Computed values

When unstrained KTaO3 (Pm-3m) is measured, the smallest direct gap is 4.35 eV (single crystal, spectroscopic ellipsometry). Within PBE0@PBE, cubic KTaO3 (under biaxial strain of -1.6% in the (001) plane) is found to have a computed minimum direct energy gap of 5.222 eV.

In the lab, ZnF2 (P42/mnm) shows a band gap of 7.0 eV. Within LDA, rutile ZnF2 [P4_2/mnm] is found to have a computed minimum direct energy gap of 3.322 eV.

Within r2SCAN, tetragonal InBa2NbO6 [P4/mmm] (at 4.5 GPa) is found to have a computed minimum direct energy gap of 1.767 eV.

Measurements on SnO (P4/nmm) find a smallest direct gap of 2.5 eV. Within r2SCAN+rVV10, α-SnO [P4/nmm] (remark: doubtful: the gap is so narrow that the bands may be crossed or inverted) is found to have a computed minimum direct energy gap of 2.105 eV.